Calculated properties

FeSi-type osmium monosilicide (#198) was studied in PBE+D3, where its lattice constant a equals 4.740 angstrom. In experiments on it, a = 4.729 Å.